Al6Se5S (space group P3m1, No. 156) by r2SCAN+D4 => electron effective mass 0.50 m_e
Hf3Ge3S2Se10 (space group Cm, No. 8) by r2SCAN+D3(BJ) => density 5.985 g/cm³, mean distance to the nearest neighbour 2.459 Å, lattice constant a 14.02 Å, lattice constant b 10.77 Å, lattice constant c 6.581 Å, β of the conventional cell 116.1 °
post-perovskite Mn2O3 (space group Cmcm) by AM05 => density of states within about 0.2 eV of the Fermi level 0.409 states/eV per atom, spin polarisation near the Fermi level 49.36 %, largest spin moment on one atom 4.244 μB [experiment: Mn2O3 (Pbca): ordered moment = 3.5 μB (for Mn, 2 K, neutron powder diffraction)]
CrNi5C2N2 (space group Cm, No. 8), at 3 GPa by CHGNet 0.3.0 (machine-learned potential) => volume 9 Å³/atom
Ti4WIn3 (space group P4/mmm, No. 123) by DFT-PBEsol => lattice constant a 3.191 Å, lattice constant c 13.98 Å, density 8.395 g/cm³, mean distance to the nearest neighbour 2.823 Å
Sr2ScNbO6 (space group P4/mcc, No. 124) by vdW-DF2 (remark: doubtful) => hole mass (harmonic mean over directions) 0.833 m_e
Ca3ScAu4 (space group P4/mmm, No. 123) by vdW-DF-cx (remark: doubtful: it includes the strain energy of another functional's geometry) => formation energy -0.7 eV/atom
Co2B (space group I4/mcm), at 7.5 GPa by hybrid DFT (HSE06) => density of states within about 0.2 eV of the Fermi level 0.186 states/eV per atom, spin polarisation near the Fermi level -21.72 %, largest spin moment on one atom 1.637 μB [experiment: Co2B (tetragonal I4/mcm) at ambient pressure: ordered moment = 0.76 μB (for Co, magnetization)]
Fe5Pt3 (space group I-4m2, No. 119) by DFT (r2SCAN) => formation energy -0.2 eV/atom
AgGaP2SeS5 (space group P1, No. 1) by rev-vdW-DF2 => formation energy -0.4 eV/atom
Zr6GeSb (space group Pm-3, No. 200), on the lattice of Nb6GeSb by hybrid DFT (HSE06) => density of states within about 0.2 eV of the Fermi level 0.813 states/eV per atom
Hf2ZrMoO8 (space group P-42m, No. 111) by DFT (r2SCAN) => largest spin moment on one atom 1.671 μB
Zn4PbTe5 (space group R-3m, No. 166) by PET-OMat-S (machine-learned potential) (remark: without LO-TO splitting) => highest zone-center phonon 131 cm-1
orthorhombic PdSi by DFT-PBEsol => elastic Debye temperature 408.4 K
PdAuIn (space group Imma) by DFT-PBEsol => volume 20 Å³/atom
Heusler FeCo2Ge (space group Fm-3m, No. 225), -2% biaxial strain in the (110) plane by DFT (LDA) => magnetic moment 1.3 μB/atom [experiment: unstrained FeCo2Ge (Fm-3m): saturation moment per atom = 1.498 μB (polycrystal, saturation magnetization)]